First-principles data

PET-OMat-S (machine-learned potential) run on TaMoRu2Co2 [Imm2, orthorhombic] (remark: without LO-TO splitting) finished: maximum zone-center phonon frequency (no LO-TO splitting) = 346 cm^-1
DFT (LDA) run on CaNSe3 [R-3, rhombohedral] (remark: doubtful: it includes the strain energy of another functional's geometry) finished: enthalpy of formation = -0.4 eV atom⁻¹
DFT-PBEsol run on CrTaO4 (chromium tantalate) [Pmn21, orthorhombic], spin polarisation off finished: a = 2.969 Å, unit cell dimension b = 9.502 Å, lattice parameter c = 4.724 Å, volumetric mass density = 7.399 g/cm3, ⟨d_NN⟩ = 1.890 Å
DFT-PBE run on MoSSe, sheet, +2% biaxial strain in its plane (remark: doubtful) finished: electron affinity (EA) = 4.7 eV
DFT (r2SCAN) run on TaWC2 [P4/mmm, tetragonal], biaxially strained by +1.5% in the (001) plane finished: calculated E_g = 0.0 eV
DFT-PBEsol run on RuFe2Pt [P4/mmm], +1% biaxial strain in the (001) plane finished: total magnetic moment per atom = 0.0 μB per atom
r2SCAN+rVV10 run on MgGeO2 [P4mm, tetragonal], under 1 GPa pressure finished: a = 3.677 Å, lattice parameter c = 4.176 Å, volumetric mass density = 3.792 g/cm3, ⟨d_NN⟩ = 1.977 Å, mean distance between the magnesium site and the 4 closest atoms = 1.955 Å
DFT-PBE run on K3CO3F [R-3c, rhombohedral], biaxially strained by -1% in the (10-10) plane finished: lattice parameter c = 16.26 Å, volumetric mass density = 2.427 g/cm3, ⟨d_NN⟩ = 1.965 Å, shortest bond length from C to its first coordination sphere = 1.303 Å, maximum first-shell bond length around carbon = 1.304 Å, strain along the (10-10) plane normal = 0.856 %; vs measured: unstrained K3CO3F (R-3c): a = 7.418, c = 16.392 Å
DFT-PBEsol run on HgTe [P3221], -2.25% uniaxial strain along [1-100] finished: mean atomic volume = 30 Å3/atom; vs measured: unstrained HgTe (F-43m): volume = 33.70 Å³/atom (diffraction)
DFT (LDA) run on CrP (chromium monophosphide) [I4/mmm, tetragonal] finished: total magnetic moment per atom = 0.0 μB per atom
PBE+D3(BJ) run on SnMgO2 [P4mm] finished: volumetric mass density = 4.249 g/cm3, ⟨d_NN⟩ = 2.057 Å, a = 3.864 Å, lattice parameter c = 4.581 Å, mean distance between the magnesium site and the 4 closest atoms = 2.003 Å
PBE+U run on Lu2MnPtO6 [P21/c] finished: mean atomic volume = 12 Å3/atom
rev-vdW-DF2 run on GeF2 [Pnma] finished: volumetric mass density = 3.834 g/cm3, ⟨d_NN⟩ = 1.904 Å, a = 8.338 Å, unit cell dimension b = 5.310 Å, lattice parameter c = 4.329 Å, shortest Ge nearest-neighbor distance = 1.859 Å; vs measured: GeF2 (orthorhombic, P212121): density = 3.64 g/cm³ (298 K)
SevenNet-0 (machine-learned potential) run on ordered Mg0.375Cd0.625O [Pm, monoclinic] finished: Hill-averaged shear modulus G_H = 26.31 GPa, Young's modulus (Voigt–Reuss–Hill average) = 72.45 GPa, Poisson's ratio (Hill) = 0.377, speed of sound (longitudinal, polycrystalline) = 5.038 km s⁻¹, isotropic aggregate V_S = 2.238 km s⁻¹, elastic Debye temperature θ_D = 304.4 K
HSE06+D3(BJ)-ATM run on In2GaAlO6 [P-6m2, hexagonal], uniaxial ε_[11-20] = +3%, ε_⊥ = 0 finished: calculated E_g = 3.5 eV
PBE+U run on Cs2Mn3GeF12 [R-3m, rhombohedral] finished: mean atomic volume = 18 Å3/atom
SevenNet-l3i5 (machine-learned potential) run on cubic lithium cesium molybdate finished: Hill-averaged shear modulus G_H = 10.96 GPa, Young's modulus (Voigt–Reuss–Hill average) = 29.49 GPa, second-order elastic constant C11 = 39.41 GPa, second-order elastic constant C12 = 28.12 GPa, second-order elastic constant C44 = 17.04 GPa, Poisson's ratio (Hill) = 0.346
PET-OMAD-S (machine-learned potential) run on 4H-Ge [P63/mmc] finished: incompressibility = 62 GPa; vs measured: Ge (diamond, Fd-3m): bulk modulus = 76 GPa
DFT-PBEsol run on HfVNi6 [P-6m2, hexagonal] finished: total magnetic moment per atom = 0.1 μB per atom
revTPSS run on TiVO4 [I-4m2] finished: D(E) averaged from about 0.2 eV below to about 0.2 eV above E_F = 0.528 states/eV per atom, spin polarisation near the Fermi level = 98.82 %, maximum atom-resolved spin moment = 0.990 μB
r2SCAN+SOC run on HfZrSi2 [P21/c] (remark: doubtful: it includes the strain energy of another functional's geometry) finished: energy per atom referenced to the Pmn21 atomic arrangement = 0.894 meV per atom
DFT-PBEsol run on Ta2B (ditantalum boride) [I4/mcm, tetragonal] finished: D(E) averaged from about 0.2 eV below to about 0.2 eV above E_F = 0.472 states/eV per atom, direction-averaged Drude plasma frequency = 4.643 eV, Drude ħω_p (ab-plane component) = 3.841 eV, Drude plasma energy ħω_p along the c axis = 5.930 eV, ⟨ρλ⟩ (orientational average) = 11.49 10⁻¹⁶ Ω m², resistivity–mean free path product in the basal plane = 16.11 10⁻¹⁶ Ω m²
DFT-PBEsol run on WNbCo4 [F-43m, cubic] finished: calculated E_g = 0.0 eV
PBE0@PBE run on α-quartz silicon dioxide [P3221, trigonal] finished: calculated E_g = 8.3 eV; vs measured: band gap = 9.0 eV (quartz, approximate)